Computed values

[DD-r2SCANH] M-fergusonite LuNbO4, ε_[100] = +0.8%, uniaxial: computed E_g^dir = 6.135 eV
[DFT-PBEsol] cubic K2NaIrH6 [Fm-3m, #225]: shear modulus (VRH average) = 20.86 GPa, Hill-averaged Young's modulus = 51.48 GPa, single-crystal elastic constant C11 = 53.09 GPa, single-crystal elastic constant C12 = 21.78 GPa, single-crystal elastic constant C44 = 25.29 GPa, isotropic Poisson ratio (VRH) = 0.234
[HSEsol] rhombohedral Ga2B2As3Sb [R3m, #160], same cell size and shape as Ga2B2P3Sb: computed bandgap = 0.8 eV
[DFT-PBEsol] orthorhombic Ga3BNSb3 [Amm2, #38]: average volume per atom = 21 Å^3/atom
[BLYP] orthorhombic Ga3AlP2Sb2 [Cmm2, #35], ε_[001] = +3%, uniaxial: average volume per atom = 28 Å^3/atom
[DFT-PBEsol] monoclinic InGaPoSe2 [Cc, #9]: formation energy = -0.4 eV atom⁻¹
[PBEsol on HSE06 bands + SOC] zinc-blende AlN: electron mobility averaged over all directions at room temperature = 634.6 cm2/V·s, mean μ_e in the strained plane at room temperature = 634.6 cm2/V·s, out-of-plane electron mobility at room temperature under in-plane strain = 634.6 cm2/V·s, hole mobility μ_h at room temperature (averaged over directions) = 27.21 cm2/V·s, μ_p (∥ strained plane, avg., 300 K) = 27.21 cm2/V·s, component of the hole mobility tensor normal to the strained plane at room temperature = 27.21 cm2/V·s [observed: AlN (P63mc): electron mobility = 426 cm²/(V s); AlN (wurtzite, P63mc): hole mobility = 14 cm²/(V s) (300 K, intrinsic)]
[DFT-PBEsol] triclinic CuV2O6 [P-1, #2], ε_[001] = -1%, uniaxial (remark: without LO-TO splitting): highest optical phonon frequency at Γ = 941 cm⁻¹
[DFT-PBEsol] trigonal Ag2LiRhH6 [P-3m1, #164]: elastic Debye temperature θ_D = 200.9 K
[DFT-HSE06] Nb2Ti3Ir [R-3m], on the lattice of Zr2Ti3Ir: computed bandgap = 0.0 eV
[DFT-HSE06] β-tin Ge: mean density of states in a window of roughly ±0.4 eV centred on E_F = 0.343 states/eV per atom, maximum zone-centre phonon frequency ω_max of the modelled cell = 173.2 cm⁻¹
[DFT-PBEsol] rock-salt ZrN [Fm-3m, #225], ε_biax = -2.4% in the (111) plane (remark: doubtful): E(ε) − E(0) = 18.64 meV atom⁻¹
[DFT-r2SCAN] orthorhombic CaLaGaSi [Amm2, #38]: formation energy = -0.7 eV atom⁻¹
[DFT-PBEsol] orthorhombic Zn3Se2O [Cmc21, #36]: effective mass of electrons = 0.10 m₀
[DFT-r2SCAN] orthorhombic TiSi [Cmcm, #63]: mass density = 4.274 g cm⁻³, average nearest-neighbor distance ⟨d_NN⟩ = 2.464 Å, average nearest-neighbor distance around Ti (CN = 7) = 2.624 Å [observed: TiSi (Pnma): density = 4.21 g/cm³ (X-ray)]
[MACE-MPA-0+D3(BJ) (machine-learned potential)] hexagonal Ca2SrBr6 [P-62m, #189] (remark: without LO-TO splitting): highest optical phonon frequency at Γ = 182 cm⁻¹
[MACE-MPA-0 (machine-learned potential)] tetragonal Sc2TiZn [P4/mmm, #123]: compression modulus = 75 GPa
[SevenNet-l3i5 (machine-learned potential)] orthorhombic LaTaO4: average volume per atom = 14 Å^3/atom [observed: volume = 13.61 Å³/atom (diffraction)]
[DFT-r2SCAN] monoclinic Ti2V3C4 [C2/m, #12], at 4 gigapascals: unit-cell parameter a = 9.744 Å, cell length b = 2.943 Å, c-axis length = 7.228 Å, mass density = 5.421 g cm⁻³, average nearest-neighbor distance ⟨d_NN⟩ = 2.015 Å, minimum first-shell coordination distance d_min of C = 1.965 Å
[r2SCAN+SOC] AgTl2GaF6 [P-3m1]: computed E_g^dir = 3.612 eV
[MACE-MPA-0 (machine-learned potential)] cubic ReRuRhGe [F-43m, #216]: average volume per atom = 15 Å^3/atom
[HISS] tetragonal HfZrNb2V4Ge4 [I4mm, #107]: computed bandgap = 0.0 eV
[optPBE-vdW] monoclinic Ta2VCo2Mo [C2/m, #12]: formation energy = -0.1 eV atom⁻¹
[PET-OMAD-S (machine-learned potential)] tetragonal BaCa2La [P4/mmm, #123]: shear modulus (VRH average) = 13.90 GPa, Hill-averaged Young's modulus = 32.52 GPa, single-crystal elastic constant C11 = 27.42 GPa, single-crystal elastic constant C12 = 8.94 GPa, single-crystal elastic constant C13 = 11.94 GPa, single-crystal elastic constant C33 = 27.38 GPa